## Al$_{2}$B$_{3}$N$_{4}$P (space group Imm2, no. 44), +1.12% [001]/[100] shear strain
PBE results
strain energy: 0.707 meV per atom
shear component of the stress tensor: 2.272 GPa

## Fe$_{3}$Mn$_{2}$ (space group C2/m, no. 12)
MACE-MPA-0 (machine-learned potential) results
bulk modulus: 103 GPa
experiment: Fe3Mn2 (alloy, Fm-3m): bulk modulus = 123 GPa (293 K, ultrasonic pulse-echo overlap)

## Cl$_{4}$Ti (space group P2/c, no. 13)
vdW-DF-cx results
remark: doubtful
hole effective mass m$_{h}$* harmonically averaged over directions: 2.080 m₀

## GdCo5 (space group P6/mmm)
WC results
net magnetization: 2.34 μB/atom
experiment: saturation moment per atom = 0.2 μB (hexagonal, 0 K)

## Pb2ZrTiO6 (space group P4/mmm), at 9 GPa
PBE results
calculated smallest valence-to-conduction band gap at the same k-point: 1.659 eV

## CrN$_{2}$Na (space group I$\bar{4}$2d, no. 122)
AM05 results
density of states within about 0.2 eV of the Fermi energy: 0.492 states/eV per atom
spin polarization around the Fermi energy: 16.77 %
largest local spin magnetic moment μ$_{spin}$: 0.829 Bohr magnetons

## Hf$_{3}$S$_{3}$Sb$_{2}$ (space group P$\bar{6}$2m, no. 189)
MACE-MPA-0 (machine-learned potential) results
remark: without LO-TO splitting
highest Γ-point phonon frequency: 298 cm-1

## Ge$_{3}$S$_{3}$Sb$_{2}$Te$_{3}$ (space group Cm, no. 8), (100) biaxial strain, ε = -0.75%
r2SCAN results
distance from tellurium to the furthest atom in its first coordination sphere: 3.360 Å
(100) out-of-plane strain: 0.430 %

## Co$_{3}$In$_{2}$Ni (space group Amm2, no. 38)
PBEsol results
density of states within about 0.2 eV of the Fermi energy: 1.355 states/eV per atom
spin polarization around the Fermi energy: -65.86 %
largest local spin magnetic moment μ$_{spin}$: 1.452 Bohr magnetons

## Sb$_{2}$SeTe$_{2}$, two-dimensional crystal, +2% in-plane biaxial strain
revPBE results
remark: doubtful
E$_{vac}$ − E$_{CBM}$: 4.44 eV

## γ-H$_{2}$Mg, (001) biaxial strain, ε = +2%
PBEsol results
calculated VBM–CBM gap: 3.45 eV

## TaNbO4 (space group Cmmm)
r2SCAN results
remark: doubtful: it includes the strain energy of another functional's geometry
heat of formation: -2.75 eV/atom